According to PET-OMat-S (machine-learned potential), CaCuAl (I4/mmm) (remark: without LO-TO splitting) has an ω$_{max}$(Γ) of 304 cm^-1.

According to DFT-PBEsol, In$_2$AlNAs$_2$ (P3m1) (remark: without LO-TO splitting) has an ω$_{max}$(Γ) of 670 cm^-1.

According to DFT-r2SCAN, SbBP$_2$ (P3m1) (remark: without LO-TO splitting) has an ω$_{max}$(Γ) of 669 cm^-1.

According to MACE-MPA-0 (machine-learned potential), Sr$_2$Fe$_2$OS$_2$Cl$_2$ (I4/mmm) (under uniaxial strain of +2% in the [001] direction, other dimensions fixed) (remark: without LO-TO splitting) has an ω$_{max}$(Γ) of 284 cm^-1.

According to GFN1-xTB (tight binding), hexagonal indium nitride (applied [1-100]–[0001] shear of +4.5%) (remark: without LO-TO splitting) has an ω$_{max}$(Γ) of 432 cm^-1. Measurements on InN (F-43m) find a highest zone-centre phonon of 457 cm⁻¹ (film, Raman scattering).

At the DFT-r2SCAN level, In$_4$AlAs$_4$Sb (R3m) (remark: without LO-TO splitting) shows an ω$_{max}$(Γ) of 354 cm^-1.

At the DFT-PBEsol level, ZnAl4Sb4S (R3m) (+1.12% shear strain between [0001] and [1-100]) (remark: without LO-TO splitting) shows an ω$_{max}$(Γ) of 429 cm^-1.

According to SevenNet-l3i5 (machine-learned potential), HfTaIr$_2$ (Pm) (remark: without LO-TO splitting) has an ω$_{max}$(Γ) of 152 cm^-1.

At the DFT-PBEsol level, Si4GeSn3 (P2) (+2.4% uniaxial strain along [001]) (remark: without LO-TO splitting) shows an ω$_{max}$(Γ) of 410 cm^-1.

At the DFT-PBEsol level, Nb4Ni (Fmmm) (remark: without LO-TO splitting) shows an ω$_{max}$(Γ) of 248 cm^-1.

According to PET-OMAD-S (machine-learned potential), LiRhS$_2$ (P-3m1) (remark: without LO-TO splitting) has an ω$_{max}$(Γ) of 333 cm^-1.

According to DFT-PBEsol, LiSrBi (P6$_3$/mmc) (remark: without LO-TO splitting) has an ω$_{max}$(Γ) of 352 cm^-1.

According to DFT-PBEsol, BaCaMg (I4mm) (remark: without LO-TO splitting) has an ω$_{max}$(Γ) of 181 cm^-1.

According to MEAM (force field), hcp iron (P6$_3$/mmc) (applied [0001]–[1-100] shear of +0.75%) (remark: without LO-TO splitting) has an ω$_{max}$(Γ) of 258 cm^-1.

According to PET-OMAD-S (machine-learned potential), Be2Si2P3As (C2) (remark: without LO-TO splitting) has an ω$_{max}$(Γ) of 596 cm^-1.

According to DFT-r2SCAN, ZrPt$_6$Si$_4$ (P-6m2) (remark: without LO-TO splitting) has an ω$_{max}$(Γ) of 449 cm^-1.

At the DFT-PBEsol level, Cs$_2$RbInI$_4$ (P2/m) (remark: without LO-TO splitting) shows an ω$_{max}$(Γ) of 81 cm^-1.

According to PET-MAD-S 1.6 (machine-learned potential), HfNi2Si2 (I4/mmm) (remark: without LO-TO splitting) has an ω$_{max}$(Γ) of 528 cm^-1.

According to DFT-PBEsol, NaTlS (P3m1) (remark: without LO-TO splitting) has an ω$_{max}$(Γ) of 214 cm^-1.

According to DFT-PBEsol, β-beryllium oxide ((110)-plane biaxial strain: +4.5%, cell clamped out of plane) (remark: without LO-TO splitting) has an ω$_{max}$(Γ) of 893 cm^-1. As measured, unstrained BeO (bromellite, P63mc) has a highest zone-centre phonon of 1097 cm⁻¹ (Raman).

At the DFT-PBEsol level, Sr$_4$Sb$_2$O (I4mm) (+2% uniaxial deformation along [001]) (remark: without LO-TO splitting) shows an ω$_{max}$(Γ) of 292 cm^-1.

At the PET-OMat-S (machine-learned potential) level, Pt$_3$Ni$_2$In (P4/mmm) (in the Pt$_3$Ni$_2$Au lattice) (remark: without LO-TO splitting) shows an ω$_{max}$(Γ) of 230 cm^-1.

At the HSEsol level, NiSn (P6$_3$/mmc) (+0.75% uniaxial deformation along [0001]) (remark: without LO-TO splitting) shows an ω$_{max}$(Γ) of 268 cm^-1.

At the MACE-MPA-0+D3(BJ) (machine-learned potential) level, In2S2Se (Imm2) (remark: without LO-TO splitting) shows an ω$_{max}$(Γ) of 297 cm^-1.